First-principles data

WC gives Li4Ti2SiGeO10 (space group P-4m2) a mean electron effective mass of 2.15 m_e. DFT (PBE) gives Fe2CoNi (space group Imm2) a density of states within about 0.2 eV of the Fermi level of 1.001 states/eV per atom, a mean Fermi velocity of 2.516 10⁵ m/s, a spin polarisation near the Fermi level of -53.74 % and a largest spin moment on one atom of 2.472 μB. DFT (PBEsol) gives Y6ScAlN8 (space group C2/m) (ε = -3% along [001], all other strain components zero) an energy relative to the unstrained cell of 12.73 meV/atom and a uniaxial stress, positive in tension of -10.40 GPa. SCAN gives orthorhombic TiNiSi (remark: doubtful: it includes the strain energy of another functional's geometry) a formation energy of -0.89 eV/atom. vdW-DF predicts that V2PBr (space group Amm2) (at 10 GPa) has a net magnetic moment of 0.01 μB/atom. PBE+U gives VSe2O6 (space group P21/c) a volume of 15.9 Å³/atom. In the lab, BaF2 (Fm-3m) shows a volume of 19.86 Å³/atom (diffraction). DFT (PBEsol) gives orthorhombic barium fluoride a volume of 17.5 Å³/atom. DFT (PBEsol) gives NiCu4 (space group R-3m) (ε_[0001] = +1.2%, uniaxial) a lattice constant a of 2.487 Å, a lattice constant c of 31.09 Å, a density of 9.358 g/cm³, a mean distance to the nearest neighbour of 2.487 Å, a shortest distance from Ni to its first shell of neighbours of 2.487 Å and a longest distance from Ni to its first shell of neighbours of 2.494 Å. GW (G₀W₀@PBE) gives TlGeBrI2 (space group Cm) (at the lattice parameters of CsGeBrI2) a calculated smallest direct gap of 1.373 eV. SCAN predicts that MnPtSb (space group P42/mmc) has a calculated band gap of 0.00 eV. AM05 predicts that KScCo2O6 (space group P4/mmm) has a net magnetic moment of 0.23 μB/atom. DFT (PBE) predicts that lead indium niobate (Pb2InNbO6) (space group P4/mmm) has a calculated smallest direct gap of 1.645 eV.